Simulation summary

TiW2 (I4/mmm) by r²SCAN => basal-plane resistivity due to electron-phonon scattering at 300 K 12.06 μΩ·cm, e-ph resistivity at 300 K (I ∥ c) 27.89 μΩ·cm, e-ph coupling constant 0.705, electronic mean free path at T = 300 K 5.865 nm
zinc monoxide (#160), +4.5% [0001] uniaxial strain by r²SCAN => unit cell dimension a 3.191 Å, length of lattice vector c 24.64 Å, density ρ 5.598 g/cm^3, mean NN distance 1.986 Å, shortest Zn–neighbor distance in the first coordination shell 1.985 Å, maximum distance from Zn to its first-shell neighbors 1.997 Å [lab value: unstrained ZnO (zincite, P63mc): density = 5.675 g/cm³ (at STP)]
Al2BAs3 (#119), at 2 GPa by PET-OMAD-S (machine-learned potential) => average volume per atom 19.2 Å³/atom
Li2O (Fm-3m), +4.5% uniaxial strain along [111] by PET-OMat-S (machine-learned potential) => average volume per atom 8.5 Å³/atom [lab value: unstrained Li2O (Fm-3m): volume = 8.23 Å³/atom (diffraction)]
Cs2CoS2F (#164), +1.5% [0001] uniaxial strain by PBEsol => average volume per atom 21.3 Å³/atom
LaY2LuO6 (#156) by r²SCAN => calculated E_gap 4.39 eV
Rb4AuBr3 (Cmmm), on the lattice of Cs4AuBr3 by DD-PBE0 => calculated lowest direct band-gap energy E_dir 5.217 eV
Fr2MoOBr5 (I4mm), on the lattice of Fr2MoOCl5 by HISS => maximum site-projected spin moment 0.490 Bohr magnetons
ScRhNiZn (F-43m) by vdW-DF-cx => formation enthalpy -0.60 eV/atom
AgGaSnS4 (#82) by r2SCAN+SOC => harmonic average of the effective mass of holes over crystal directions 1.826 m₀
Sc6InN7 (R-3) by EV93 => average high-frequency dielectric constant 9.672, polarization-averaged long-wavelength refractive index 3.110
WTiMo2C4 (#25) by HSE06 (remark: doubtful: it includes the strain energy of another functional's geometry) => formation enthalpy -0.14 eV/atom